First-principles data

Task: estimate the DFT (LDA) result for Al2InNi3 in R-3m, rhombohedral.
Answer: computed band gap 0.0 eV

Task: estimate the HSE12s result for AgIn2LiSe4 in I-4, tetragonal.
Answer: computed band gap 1.9 eV

Task: estimate the B1WC result for AlInO3 in P63/mmc, hexagonal.
Answer: computed band gap 2.7 eV

Task: estimate the DFT (LDA) result for carbon (C) in Fd-3m, cubic.
Answer: computed band gap 4.2 eV
Measurements on it find a band gap of 5.4 eV (diamond, 298 K).

Q: What does PBEsol+SOC give for CdCu2S4Ti in I-42m, tetragonal (-1% uniaxial strain along [100])?
A: The computed band gap is 0.6 eV.

Q: What does r2SCANh+SOC give for GeO4Ti in I-4m2, tetragonal?
A: The computed band gap is 3.7 eV.

Q: What does DFT-HSE06 give for InMg3N in Pm-3m, cubic?
A: The computed band gap is 0.0 eV.

Q: What does SCAN+rVV10 give for yttrium chromite (YCrO3) in R-3c, rhombohedral (remark: not the ground state)?
A: The computed band gap is 2.4 eV.

Task: estimate the DFT-PBEsol result for O6Ru2Sr in P-31m, trigonal (-1.5% biaxial strain in the (0001) plane) (remark: doubtful: so small a gap may close between the k-points).
Answer: computed band gap 0.0 eV
In experiments on unstrained O6Ru2Sr (P-31m), the band gap is 0.4 eV (single crystal, 10 K, Ru L3 RIXS).

Task: estimate the MS1 result for ordered AlAs0.8Sb0.2 in I-4m2, tetragonal (-1% uniaxial strain along [001]).
Answer: computed band gap 1.5 eV

Task: estimate the DFT-HSE06 result for CMgSc3 in Pm-3m, cubic.
Answer: computed band gap 0.0 eV

Q: What does optB88-vdW give for F8InPd2 in C2/m, monoclinic?
A: The computed band gap is 0.0 eV.

Task: estimate the HSE06+D3(BJ) result for NSbTe in P21/c, monoclinic (+1% biaxial strain in the (001) plane) (remark: doubtful: the cells may differ in a second way, such as a distortion that only some of them made, so their differences needn't come from the stated change).
Answer: computed band gap 1.1 eV

Q: What does DFT-HSE06 give for Ag3Au2La4Zn3 in Fmm2, orthorhombic?
A: The computed band gap is 0.0 eV.

Q: What does DFT-HSE06 give for Cl6PbRbSb in P312, trigonal (remark: doubtful: a reported test of magnetic order or of stability may not show what is said of it)?
A: The computed band gap is 3.8 eV.

Task: estimate the revM11 result for phosphorus(V) fluoride (PF5) in P63/mmc, hexagonal.
Answer: computed band gap 15.6 eV

Task: estimate the DD-r2SCANH+SOC result for As4BaH4Sr3 in Imm2, orthorhombic.
Answer: computed band gap 2.1 eV

Task: estimate the QSGW result for Mg2GeO4 in Fd-3m (-3% uniaxial strain along [001]).
Answer: computed band gap 7.5 eV
In experiments on Mg2GeO4 (spinel, Fd-3m), the optical gap is 5.1 eV (film, spectroscopic ellipsometry).

Task: estimate the DD-RSH-CAM+SOC result for Ga2Al5N7 in R3m.
Answer: computed band gap 4.9 eV

Task: estimate the DFT-HSE06 result for Cu4GaLu in Cmmm, orthorhombic.
Answer: computed band gap 0.0 eV

Q: What does RS-DDH give for ClO3Tl in R3m, rhombohedral?
A: The computed band gap is 6.7 eV.

Task: estimate the DFT-r2SCAN result for V2Rh in Fd-3m (on the lattice of Fe2Rh).
Answer: computed band gap 0.0 eV

Q: What does DFT-HSE06 give for wurtzite indium(III) phosphide (-2.4% biaxial strain in the (11-20) plane, other dimensions held)?
A: The computed band gap is 1.7 eV.
Measurements on InP (P63mc) find a band gap of 1.42 eV (nanostructure, 300 K, photoluminescence).

Task: estimate the vdW-DF-C09 result for Pb4SSeTe2 in Pmm2, orthorhombic.
Answer: computed band gap 0.4 eV